Computed values

Within DFT-LDA, beta-brass (CuZn) (Pm-3m) is found to have a V/N of 11.8 Å^3/atom. In the lab, it shows a volume of 12.77 Å³/atom (diffraction).
Within DFT-LDA, InGa3O6 (R3) (+1.5% biaxial strain in the (0001) plane) is found to have a V/N of 10.3 Å^3/atom.
Within DFT (PBE), Co10NiCu (P3m1) (+0.8% biaxial strain in the (0001) plane) is found to have a V/N of 11.2 Å^3/atom.
Within DFT (PBEsol), Pd (Fm-3m) is found to have a V/N of 14.5 Å^3/atom. Measurements on Pd (Fm-3m) find a volume of 14.71 Å³/atom (diffraction).
Within DFT (PBE), B1 ZrN is found to have a V/N of 12.1 Å^3/atom. In experiments on ZrN (Fm-3m), the volume is 11.99 Å³/atom (diffraction).
Within RPBE, ordered CdS0.5Se0.5 (P-4m2) (ε_biax = +1.5% in the (001) plane) is found to have a V/N of 29.1 Å^3/atom.
InGaP2 (P3m1) (at 6 GPa) was studied in DFT (PBEsol), where its V/N equals 21.1 Å^3/atom.
face-centered cubic Au (ε_biax = +0.8% in the (001) plane) was studied in revPBE, where its V/N equals 18.2 Å^3/atom. Measurements on unstrained Au (Fm-3m) find a volume of 16.96 Å³/atom (diffraction).
Within PBE+D3, wurtzite CdS (P6_3mc) is found to have a V/N of 25.1 Å^3/atom. Measurements on CdS (P63mc) find a volume of 25.12 Å³/atom (diffraction).
Ti3VSi2Ge2 (Pmmm) was studied in PET-MAD-S 1.6 (machine-learned potential), where its V/N equals 14.8 Å^3/atom.
WMo2N3 (Cm) was studied in DFT (PBEsol), where its V/N equals 9.9 Å^3/atom.
Within Stillinger-Weber (force field), ordered ZnS0.75Te0.25 (Cm) (ε_biax = -2% in the (001) plane) is found to have a V/N of 21.8 Å^3/atom.
Within WC, SiC (P3m1) is found to have a V/N of 10.7 Å^3/atom. As measured, SiC (R3m) has a volume of 10.33 Å³/atom (diffraction).
AuBiZr2O6 (P4/mmm) (at 1.5 gigapascals) was studied in DFT (PBE), where its V/N equals 13.9 Å^3/atom.
LaNi2Ge2 (I4/mmm) was studied in PET-OMat-S (machine-learned potential), where its V/N equals 17.5 Å^3/atom.
ZrTiO4 (I-4m2) (-1% biaxial strain in the (001) plane) was studied in DFT (r2SCAN), where its V/N equals 12.8 Å^3/atom.
LuInTa2O8 (P2) (ε_biax = -1.5% in the (001) plane) was studied in PET-OMat-S+D3(BJ) (machine-learned potential), where its V/N equals 12.2 Å^3/atom.
ordered In0.75Ga0.25P (P-43m) was studied in PBE+D3(BJ), where its V/N equals 24.4 Å^3/atom.
Within DFT (PBEsol), In5P2As2Sb (Imm2) is found to have a V/N of 28.2 Å^3/atom.
Within PBE+D3(BJ), Zn3Bi2S2Cl8 (C2/m) is found to have a V/N of 23.6 Å^3/atom.
cubic SrTiO3 was studied in DFT (PBEsol), where its V/N equals 11.8 Å^3/atom. In the lab, it shows a volume of 11.91 Å³/atom (diffraction).
Within MACE-MPA-0 (machine-learned potential), MnCoPtNi (Pmmm) (ε_biax = -1.5% in the (100) plane) is found to have a V/N of 12.7 Å^3/atom.
In2Ga2P3As (R3m) (+3% strain applied along the [0001] axis) was studied in DFT (PBEsol), where its V/N equals 23.8 Å^3/atom.
Within DFT-LDA, NbTi2Se6 (C2/m) is found to have a V/N of 20.2 Å^3/atom.